Computed values

At the r2SCAN+rVV10 level, GeSi<sub>5</sub>C<sub>6</sub> (P3m1, no. 156) shows a formation energy of -0.24 eV/atom.
According to rev-vdW-DF2, TiSiTe<sub>2</sub> (Pmm2, no. 25) has a lowest optical phonon at the zone centre (negative if imaginary) of -46.63 cm⁻¹.
At the MACE-MPA-0 (machine-learned potential) level, YCeLi<sub>2</sub>Se<sub>4</sub> (C2/m, no. 12) (remark: without LO-TO splitting) shows a highest zone-center phonon frequency of 231 cm-1.
According to vdW-DF, ordered Ta<sub>0.5</sub>Nb<sub>2.5</sub>Mo<sub>3</sub>Al<sub>2</sub> (C2, no. 5) (under biaxial strain of -2.4% in the (001) plane) has a density of states within about 0.4 eV of the Fermi level of 0.837 states/eV per atom.
At the DFT-PBEsol level, RuHfSr<sub>2</sub>O<sub>6</sub> (I4/m, no. 87) shows a density of states within about 0.2 eV of the Fermi level of 0.267 states/eV per atom and a spin polarisation near the Fermi level of -94.65 %.
According to HSE06@PBE, CdI2-type HfS<sub>2</sub> has a calculated smallest direct gap of 2.776 eV.
According to DFT-PBE, a nanosheet of MoTaSe<sub>4</sub> (in-plane ε<sub>xx</sub> = ε<sub>yy</sub> = -1.2%) has a density of states within about 0.2 eV of the Fermi level of 0.607 states/eV per atom.
At the RPBE level, a nanosheet of VRe<sub>2</sub>S<sub>4</sub>Se<sub>2</sub> (remark: doubtful) shows a work function of 4.04 eV.
According to MACE-MPA-0 (machine-learned potential), ordered TaW<sub>0.5</sub>Mo<sub>0.5</sub>Si<sub>4</sub> (Cmm2, no. 35) (under biaxial strain of -3% in the (100) plane) has an energy relative to the unstrained cell of 51.84 meV/atom and a mean in-plane stress, positive in tension of -21.05 GPa.
According to DFT-PBE, VNbWSi<sub>6</sub> (P2, no. 3) ([001] axis strained uniaxially by -0.8%) has a lattice constant a of 4.667 Å, a lattice constant b of 6.498 Å, a lattice constant c of 4.652 Å, a density of 6.700 g/cm³, a mean distance to the nearest neighbour of 2.518 Å and a shortest distance from Nb to its first shell of neighbours of 2.583 Å.
According to PET-OMat-S (machine-learned potential), Ni<sub>3</sub>PdGe<sub>4</sub> (Pm, no. 6) (pressure: 5 GPa) has a volume of 13.9 Å³/atom.
At the rev-vdW-DF2 level, SnTaS<sub>2</sub>Te<sub>2</sub> (P-6m2, no. 187) shows a volume of 24.5 Å³/atom.
In experiments on unstrained HfSiO4 (I41/amd), the highest zone-centre phonon is 1022 cm⁻¹ (powder, Raman spectroscopy). According to PET-MAD-S 1.6 (machine-learned potential), HfSiO<sub>4</sub> (Cmmm, no. 65) (+2.4% equibiaxial strain in (001), other strain components zero) (remark: without LO-TO splitting) has a highest zone-center phonon frequency of 817 cm-1.
At the DFT-PBE level, YSc6InN8 (Pmm2) (remark: doubtful: the gap is so narrow that the bands may be inverted) shows a hole mass (harmonic mean over directions) of 0.394 m_e.
According to DFT (LDA), SnAl2HfO6 (R3) (remark: doubtful: it includes the strain energy of another functional's geometry) has a formation energy of -3.00 eV/atom.
At the SevenNet-0 (machine-learned potential) level, Nb<sub>2</sub>ZrBa<sub>3</sub>O<sub>9</sub> (Cmmm, no. 65) shows a bulk modulus of 155 GPa.
According to revPBE+U, ZrTi<sub>2</sub>Sr<sub>3</sub>O<sub>9</sub> (P4/mmm, no. 123) has a hole mass (harmonic mean over directions) of 1.512 m_e.
According to DFT-PBEsol, ordered Ba<sub>0.5</sub>Sr<sub>0.5</sub>TiO<sub>3</sub> (Cm, no. 8) (+4.5% equibiaxial strain in (001), other strain components zero) has an energy relative to the unstrained cell of 34.29 meV/atom and a mean in-plane stress, positive in tension of 8.649 GPa.
According to DFT-PBEsol, a nanosheet of ordered Ta<sub>0.5</sub>Nb<sub>0.5</sub>SeSI<sub>2</sub> (in-plane uniaxial ε = +3%, ⊥ shortest lattice translation, other dimensions kept constant) has an energy relative to the unstrained cell of 4.603 meV/atom and a uniaxial stress, positive in tension of 1.252 N/m.
At the PBE+D3 level, GaBAs<sub>2</sub> (R3m, no. 160) shows a volume of 18.4 Å³/atom.
At the rVV10 level, In<sub>4</sub>As<sub>3</sub>N (P-43m, no. 215) shows a volume of 26.1 Å³/atom.
According to DFT-PBEsol, Mn<sub>3</sub>Ca<sub>2</sub>O<sub>8</sub> (C2/m, no. 12) has a calculated band gap of 0.85 eV.
According to PET-OMat-S (machine-learned potential), WNiO<sub>4</sub> (P2/c, no. 13) ([001] axis strained uniaxially by -3.6%) has an energy relative to the unstrained cell of 10.22 meV/atom and a uniaxial stress, positive in tension of -8.019 GPa.
At the DFT-PBE level, TiMg<sub>2</sub>GeO<sub>6</sub> (R3, no. 146) (under biaxial strain of -2.4% in the (10-10) plane) shows a volume of 10.0 Å³/atom.